Simulation summary

CoHfF6 (space group P-1) by r2SCAN+U → mean atomic volume 11.2 Å3/atom
monoclinic Li2Fe4MoO8 (space group C2/m) by r2SCAN+U → mean atomic volume 10.3 Å3/atom
monoclinic CaReO3 (space group P2_1/m) by r2SCAN meta-GGA → mean atomic volume 11.2 Å3/atom
monoclinic K3U4O12 (space group C2/m) by r2SCAN+U → mean atomic volume 19.0 Å3/atom
cubic K2NaCoI6 (space group Fm-3m), no spin by r2SCAN meta-GGA → mean atomic volume 37.5 Å3/atom
hexagonal Eu2Ga3Si (space group P6/mmm) by r2SCAN meta-GGA → mean atomic volume 23.0 Å3/atom
orthorhombic Zr2ZnGa2 (space group Fdd2) by r2SCAN meta-GGA → mean atomic volume 17.9 Å3/atom
ZrMnPt2 (space group Fm-3m) by r2SCAN meta-GGA → mean atomic volume 17.0 Å3/atom
orthorhombic YHfO2N (space group P2_12_12_1) by r2SCAN meta-GGA → mean atomic volume 12.8 Å3/atom
SrPd2Pt6Te (space group P6/mmm) by r2SCAN meta-GGA → mean atomic volume 18.1 Å3/atom
hexagonal dinickel germanide (space group P-62m) by r2SCAN meta-GGA → mean atomic volume 11.7 Å3/atom
rhombohedral molybdenum sulfide selenide (space group R-3m) by r2SCAN+D4 → mean atomic volume 19.4 Å3/atom
trigonal Zn3In2S6 (space group P3m1) by DFT (PBE) → mean atomic volume 22.1 Å3/atom; vs measured: volume 22.29 Å³/atom (diffraction)
orthorhombic BaSi2O2N2 (space group Pbcn) by r2SCAN+rVV10 → mean atomic volume 13.1 Å3/atom; vs measured: volume 13.27 Å³/atom (diffraction)
monoclinic K2Te5 (space group C2/m) by r2SCAN+rVV10 → mean atomic volume 36.6 Å3/atom
rhombohedral titania (space group R-3m) by r2SCAN meta-GGA → mean atomic volume 11.9 Å3/atom; vs measured: TiO2 (P42/mnm): volume 10.41 Å³/atom (diffraction)